Calculated properties

Ni$_{2}$Si (001) (Pnma, #62), 3.5 Å thin film by GGA-PBEsol → surface energy 2.27 J/m2
c-Si by MACE-MPA-0 (machine-learned potential) → bulk modulus 86 GPa [experiment: bulk modulus = 98 GPa (isothermal)]
NiCoSi$_{4}$ (P4/mmm, #123), neutral silicon self-interstitial, relative to the pure elements, supercell of 24 atoms by GGA-PBE → formation energy 4.02 eV
monoclinic Ga$_{2}$O$_{3}$ (100), 18.2 Å thin film by HSE06@PBE → electron affinity 4.74 eV [experiment: electron affinity = 4 eV (single crystal, (100) face, photoemission spectroscopy)]
Ti$_{3}$ZrTe$_{4}$P$_{2}$, 2D sheet by PET-OMAD-S (machine-learned potential) → energy of mixing from Ti2Te2P and Zr2Te2P as such sheets 11.91 meV/atom
zinc-blende AlAs (110) (F$\bar{4}$3m, #216), 4.0 Å thin film by HSE06@PBE → computed band gap 2.72 eV [experiment: bulk AlAs (zincblende, F-43m): band gap = 2.15 eV (298 K)]
GeSnPCl (11$\bar{2}$0) (R3m, #160), 3.9 Å thin film by PET-OMAD-S (machine-learned potential) → surface energy 0.33 J/m2
AlAg (P$\bar{6}$m2, #187) by GGA-PBEsol → volume 16.2 Å³/atom [experiment: AlAg (R-3m): volume = 17.18 Å³/atom (diffraction)]
ZrGeTe (P4/nmm, #129) by GGA-PBEsol → lattice constant a 3.843 Å, lattice constant c 8.562 Å, density 7.656 g/cm³, mean distance to the nearest neighbour 2.841 Å, shortest distance between two atoms 2.717 Å [experiment: a = 3.867, c = 8.579 Å (tetragonal ZrSiS-type (PbFCl-type), single crystal, 300 K, single-crystal X-ray diffraction), density = 7.66 g/cm³ (tetragonal, X-ray density)]
SnMgO$_{2}$ (010) (P2$_{1}$/m, #11), 3.6 Å thin film by HSE06@PBE → computed smallest direct gap 2.823 eV
Pt2NiCu9 (P4/mmm), Au substituting for Cu (site 4 of 4), 5.56% Au by GGA-PBEsol → lattice constant a 3.672 Å, lattice constant c 10.84 Å, mean distance from the doped site to its 12 nearest neighbours 2.583 Å, change in volume per atom 2.032 %
NbLuSe$_{6}$ (Pm, #6) by PBE+D3(BJ) → density of states within about 0.2 eV of the Fermi level 0.252 states/eV per atom
ordered W$_{0.75}$Mo$_{0.25}$S$_{2}$ (Imm2, #44) by PET-MAD-S 1.6+D3(BJ) (machine-learned potential) → volume 17.9 Å³/atom
Ni$_{2}$Pd (10$\bar{1}$0) (P$\bar{3}$m1, #164), 6.9 Å thin film by GGA-PBE → spin polarisation near the Fermi level -74.56 %
SnCu$_{3}$ (P6$_{3}$/mmc, #194) by PET-MAD-S 1.6 (machine-learned potential) → formation energy 0.03 eV/atom [experiment: SnCu3 (phase not stated): formation enthalpy = -8 kcal/mol (298 K)]
Sr2MnO4 (I4/mmm) by GGA-PBE (remark: not the ground state) → largest spin moment on one atom 2.636 μB [experiment: ordered moment = 2.42 μB (K2NiF4 type, for Mn, along c, neutron diffraction)]
NiGa2S4 (P-3m1), sheet, 1 layer by r2SCAN+D3(BJ) (remark: not the ground state) → electron affinity 3.68 eV
SnCdTe$_{3}$ (R3m, #160), antimony replacing tin, 25% Sb-doped by r2SCAN+D3(BJ) → density of states within about 0.4 eV of the Fermi level 0.511 states/eV per atom
FeSe, P substituting for Se in a sheet, 5.56% P by GGA-PBEsol (remark: doubtful) → density of states within about 0.4 eV of the Fermi level 0.765 states/eV per atom
ordered Hg$_{0.5}$Cd$_{0.5}$Te (P$\bar{4}$m2, #115) by Stillinger-Weber (force field) → bulk modulus 42 GPa
Hf3Ti3N4 (R32), neutral N interstitial, 40-atom cell, from the pure elements by GGA-PBEsol → formation energy -3.16 eV
ordered Ta$_{0.5}$Nb$_{0.5}$N (Pmm2, #25) by GGA-PBE → density of states within about 0.4 eV of the Fermi level 0.090 states/eV per atom, shear modulus (Hill average) 232.7 GPa, Young's modulus (Hill average) 564.5 GPa, Poisson's ratio (Hill average) 0.213
rutile OsO$_{2}$ (001), 8.0 Å thin film by GGA-PBEsol → work function 4.11 eV
HfSe$_{2}$, 2D sheet by revPBE → electron affinity 4.79 eV
CoMoSi (110) (F$\bar{4}$3m, #216), 3.9 Å thin film by GGA-PBEsol → work function 4.69 eV
BAs (P6$_{3}$/mmc, #194), 2D sheet, 3L by HSE → computed smallest direct gap 0.346 eV [experiment: bulk BAs (F-43m): smallest direct gap = 4.12 eV (298 K, ellipsometry)]
Li2BiNbO6 (R-3), (11-20) surface, 10.3 Å film by GGA-PBE → electron affinity 5.96 eV
SnPb$_{3}$O$_{4}$ (Pm, #6), 2D sheet, 1 monolayer by PBE+D3(BJ) → cleavage energy 0.43 J/m2
hcp Ru (P63/mmc), neutral Ru vacancy, 36-atom cell, from the pure elements by GGA-PBE → formation energy 2.77 eV
WZr$_{2}$HfO$_{8}$ (P$\bar{4}$m2, #115) by GGA-PBEsol → formation energy -2.98 eV/atom
ZnMg$_{2}$CdS$_{3}$Se (Cm, #8) by r²SCAN → density 3.581 g/cm³, mean distance to the nearest neighbour 2.419 Å, lattice constant a 8.105 Å, lattice constant b 8.096 Å, lattice constant c 5.675 Å, β of the conventional cell 90.28 °
low-temperature Sn$_{2}$Ni$_{3}$ (100), 3.5 Å thin film by r²SCAN → computed band gap 0.00 eV